Simulation summary

PBEsol predicts that CoFe2Cu2 [P2/m] has a mean separation ⟨d⟩ between copper and its 12 closest neighbors of 2.510 Å and a mean separation ⟨d⟩ between iron and its 12 closest neighbors of 2.508 Å.

GLLB-SC predicts that Rb2AgRhF6 [Fm-3m] has a calculated minimum vertical band gap of 3.232 eV.

PBEsol predicts that MnAl [Pm-3m] has a density of states within about 0.2 eV of the Fermi energy of 1.065 states/eV per atom, an average Fermi velocity of 2.594 10⁵ m/s, a spin polarisation near the Fermi level of -83.55 % and a maximum local spin moment of 1.835 Bohr magnetons. In the lab, MnAl (τ, P4/mmm) shows an ordered moment of 1.94 μB (for Mn).

PET-OMat-S (machine-learned potential) gives TaPt [P4/nmm] a K0 of 226 GPa.

r²SCAN predicts that AgCuAl4 [P3m1] has a volume per atom of 15.4 Å³/atom.

PET-OMat-S (machine-learned potential) gives InGa5P5Sb [P3m1] a lowest ω_opt(Γ) (< 0 if imaginary) of 35.69 1/cm.

BLYP+D3(BJ) predicts that Rb2PBr5 [I4mm] has a volume per atom of 34.4 Å³/atom.

rVV10 gives GeIn2Te4 [R3m] a lowest ω_opt(Γ) (< 0 if imaginary) of 25.44 1/cm.

r2SCAN-L gives Cd4Zn2Se5Te [Cm] a me* of 0.10 m_e.

optB88-vdW predicts that MgTi5 [P-6m2] has a density of states within about 0.2 eV of the Fermi energy of 1.053 states/eV per atom.

r2SCAN-L predicts that Mo2Si [I4/mcm] has a volume per atom of 14.5 Å³/atom.

PBEsol gives MnPd2PtO6 [Cmmm] a magnetic moment of 0.35 μB/atom.

CHGNet 0.3.0 (machine-learned potential) predicts that InS [Cmcm] has a volume per atom of 24.7 Å³/atom. Experiment gives InS (Pnnm) a volume of 23.29 Å³/atom (diffraction).

HSE06 gives MgLaPt2P2 [P-3m1] (remark: without LO-TO splitting) a highest optical phonon frequency at Γ of 321 1/cm.

r²SCAN predicts that BaAgO2 [P4/mmm] has a volume per atom of 16.7 Å³/atom.

AM05 gives Zr2FeGe [P21/m] (remark: doubtful: it includes the strain energy of another functional's geometry) a heat of formation of -0.57 eV per atom.

PET-OMAD-S (machine-learned potential) predicts that TlInS2 [R3m] has a K0 of 51 GPa.

PET-OMat-S (machine-learned potential) predicts that CuO [P3m1] has a volume per atom of 11.5 Å³/atom. When CuO (C2/c) is measured, the volume is 10.13 Å³/atom (diffraction).

rVV10 gives SiCl2 [Pnma] a calculated electronic band gap of 1.86 eV.

HSE06 predicts that HfAl3 [Pm-3m] (at 12 GPa) has a calculated electronic band gap of 0.00 eV. Experiment gives HfAl3 (I4/mmm) at ambient pressure a band gap of 0 eV (metallic, no gap).

PBEsol predicts that ordered Cd0.5Zn0.5S [R3m] (-0.8% [0001] uniaxial strain) has a volume per atom of 21.8 Å³/atom.

PBEsol predicts that Ge3Si2C3 [Fmm2] has a volume per atom of 13.3 Å³/atom.

PBEsol+SOC predicts that Tl3ClBr2 [P-3m1] has a lowest ω_opt(Γ) (< 0 if imaginary) of 29.16 1/cm.

PBEsol predicts that Sc2CoIn [P4/mmm] ((100) plane strained biaxially by -1.5%) has a magnetic moment of 0.15 μB/atom.

r²SCAN predicts that LiCd2GaSe4 [I-4] has a lowest ω_opt(Γ) (< 0 if imaginary) of 51.05 1/cm, an ε∞ (isotropic average) of 5.888 and a directionally averaged long-wavelength refractive index of 2.427.

mBEEF predicts that RbScC2O6 [R-3] has a volume per atom of 14.0 Å³/atom.

rVV10 gives ScPd2Zn3 [P4mm] (remark: doubtful: it includes the strain energy of another functional's geometry) a heat of formation of -0.47 eV per atom.

r²SCAN predicts that SnSi7 [I-42m] (at 4 GPa) has a calculated minimum vertical band gap of 0.751 eV.

r2SCAN+D3(BJ)-ATM gives RbClF6 [R-3m] (remark: doubtful) a me* of 2.87 m_e.

LDA gives Ru2AgGa4 [I4/mmm] a calculated electronic band gap of 0.00 eV.

PBEsol gives Ba2Al3Ag [R-3m] a heat of formation of -0.23 eV per atom.

TASK gives ScGa2AlN4 [Pmm2] (remark: doubtful) an orientationally averaged effective hole mass (harmonic average) of 1.279 m_e.